1. YLuSi2O7 (space group C2), in the unit cell of YLuGe2O7: LMBJ (remark: doubtful) hole mass (harmonic mean over directions) 3.944 m_e
2. HfFe2In (space group P4/mmm), in the unit cell of TiFe2In: DFT-PBEsol density of states within about 0.2 eV of the Fermi level 0.993 states/eV per atom, mean Fermi velocity 1.823 10⁵ m/s, spin polarisation near the Fermi level -73.89 %, largest spin moment on one atom 0.560 μB, magnetocrystalline anisotropy (positive for an easy axis) 0.010 meV/atom, magnetocrystalline anisotropy per volume (positive for an easy axis) 0.118 MJ/m³
3. Zr4TaC5 (space group I4/m): PET-OMat-S (machine-learned potential) bulk modulus 237 GPa
4. MgAg5 (space group P-62m): OFR2 volume 16.9 Å³ per atom
5. In2B3N5 (space group I-4m2): DFT-r2SCAN volume 9.1 Å³ per atom
6. LaY3Ag4O4 (space group I4mm), biaxially strained by +2% in the (100) plane: DFT-HSE06 calculated band gap 0.00 eV
7. Xe (space group P63/mmc): rev-vdW-DF2 bulk modulus 3 GPa [experimental value: bulk modulus 4.3 GPa (hcp)]
8. C8H6S2 (space group P2_1/c), ε_[001] = +1.5%, uniaxial: rVV10 volume 11.5 Å³ per atom [experimental value: unstrained C8H6S2 (P21/c): volume 11.96 Å³/atom (173 K, diffraction)]
9. Y3RuSn3Ge2 (space group P-62m): DFT-HSE06 calculated band gap 0.00 eV
10. K5PtAgO2 (space group P4/mmm): AM05 bulk modulus 25 GPa
11. SrCo2O3 (space group Cmmm): DFT-r2SCAN longest distance from Sr to its first shell of neighbours 2.662 Å
12. FeCoPt (space group P63/mmc), at 6 GPa: DFT (LDA) density of states within about 0.2 eV of the Fermi level 0.672 states/eV per atom, spin polarisation near the Fermi level -37.49 %, largest spin moment on one atom 2.600 μB, orbital moment of the most magnetic element 0.069 μB